Simulation summary

Calculations on Hf8FeCo2 in C2/m with DFT-r2SCAN yield a mean atomic volume of 18.8 Å^3/atom.
Calculations on orthorhombic Pt<sub>4</sub>Rh<sub>9</sub>Ti<sub>11</sub> in Cmmm, #65 with DFT-r2SCAN yield a mean atomic volume of 15.0 Å^3/atom.
With DFT-r2SCAN, we obtain for Ba2GeO4 in P21/m a mean atomic volume of 18.1 Å^3/atom.
Calculations on CeUVO6 in P-31c with r2SCAN+U yield a mean atomic volume of 14.4 Å^3/atom.
Calculations on PbHgPaBr6 in P-31c with r2SCAN+rVV10 yield a mean atomic volume of 40.1 Å^3/atom.
Calculations on trigonal InPt<sub>3</sub>Sc<sub>2</sub> in P-3m1, #164 with DFT-r2SCAN yield a mean atomic volume of 17.6 Å^3/atom.
With DFT-r2SCAN, we obtain for orthorhombic lanthanum dioxycarbonate (La<sub>2</sub>O<sub>2</sub>(CO<sub>3</sub>)) in Ama2, #40 a mean atomic volume of 14.4 Å^3/atom.
Calculations on Pb3VBr2Cl6 in C2/m with r2SCAN+U+rVV10 yield a mean atomic volume of 29.7 Å^3/atom.
Calculations on cubic Cd<sub>3</sub>CaRb<sub>4</sub>F<sub>12</sub> in Im-3m, #229 with DFT-r2SCAN yield a mean atomic volume of 17.3 Å^3/atom.
With DFT-r2SCAN, we obtain for orthorhombic MnVAs<sub>2</sub> in Pmc2<sub>1</sub>, #26 a mean atomic volume of 16.5 Å^3/atom.
With DFT-r2SCAN, we obtain for rhombohedral Be<sub>9</sub>Nb<sub>2</sub>Hf in R-3m, #166 a mean atomic volume of 10.8 Å^3/atom.
Calculations on monoclinic Al<sub>4</sub>Zn<sub>2</sub>Ag<sub>5</sub> in C2/m, #12 with DFT-r2SCAN yield a mean atomic volume of 16.5 Å^3/atom.
Calculations on monoclinic C<sub>11</sub>H<sub>18</sub>INO<sub>6</sub> in P2<sub>1</sub>, #4 with r2SCAN+rVV10 yield a mean atomic volume of 9.4 Å^3/atom.
With DFT-r2SCAN, we obtain for cubic potassium hexafluorotantalate(V) (KTaF<sub>6</sub>) in Fm-3m, #225 a mean atomic volume of 23.6 Å^3/atom.
Calculations on tetragonal CuWTi<sub>2</sub> in P4/mmm, #123 with DFT-r2SCAN yield a mean atomic volume of 15.2 Å^3/atom.
Calculations on orthorhombic Al<sub>4</sub>FeSr in Pmma, #51 with DFT-r2SCAN yield a mean atomic volume of 19.4 Å^3/atom.
With DFT-r2SCAN, we obtain for Mg13In16 in I-43m a mean atomic volume of 23.8 Å^3/atom.
With r2SCAN+rVV10, we obtain for orthorhombic AuBa<sub>2</sub>Se in Pmmn, #59 a mean atomic volume of 36.1 Å^3/atom.
Calculations on PbMo6S8 in R-3 with DFT-r2SCAN yield a mean atomic volume of 19.2 Å^3/atom. When PbMo6S8 (R-3) is measured, the volume is 18.63 Å³/atom (diffraction).
Calculations on rhombohedral Zr<sub>4</sub>InS<sub>8</sub> in R-3m, #166 with r2SCAN+rVV10 yield a mean atomic volume of 24.9 Å^3/atom.
Calculations on orthorhombic Cu<sub>8</sub>Ge<sub>2</sub>As in Immm, #71 with DFT-r2SCAN yield a mean atomic volume of 13.2 Å^3/atom.
With DFT-r2SCAN, we obtain for Ti3ZnN in Pm-3m a mean atomic volume of 13.6 Å^3/atom.
Calculations on rhombohedral Zr<sub>4</sub>ZnS<sub>8</sub> in R-3m, #166 with DFT-r2SCAN yield a mean atomic volume of 21.7 Å^3/atom.
Calculations on cubic HfMnSr<sub>2</sub>O<sub>6</sub> in Fm-3m, #225 with r2SCAN+U yield a mean atomic volume of 12.3 Å^3/atom.
With DFT-r2SCAN, we obtain for hexagonal NiYAs in P6<sub>3</sub>/mmc, #194 a mean atomic volume of 18.1 Å^3/atom.
Calculations on tetragonal SnSi<sub>2</sub>As<sub>4</sub> in P-42m, #111 with DFT-r2SCAN yield a mean atomic volume of 23.9 Å^3/atom.
Calculations on monoclinic tin(II) sulfate (SnSO<sub>4</sub>) in P2<sub>1</sub>/c, #14 with DFT-r2SCAN yield a mean atomic volume of 15.2 Å^3/atom. As measured, SnSO4 (Pnma) has a volume of 13.87 Å³/atom (diffraction).
With r2SCAN+U, we obtain for rhombohedral SnMn<sub>3</sub>O<sub>8</sub> in R-3m, #166 a mean atomic volume of 11.9 Å^3/atom.
Calculations on YAgAs2 in Pnma with DFT-r2SCAN yield a mean atomic volume of 20.7 Å^3/atom.
With r2SCAN+U, we obtain for Rb2KU2O7 in No. 63 a mean atomic volume of 17.7 Å^3/atom.
With DFT-r2SCAN, we obtain for monoclinic In<sub>3</sub>Ta<sub>2</sub>Y<sub>4</sub>C<sub>3</sub> in C2/c, #15 a mean atomic volume of 19.6 Å^3/atom.
With DFT-r2SCAN, we obtain for tetragonal AlTiFe<sub>2</sub> in P4/mmm, #123 a mean atomic volume of 13.1 Å^3/atom.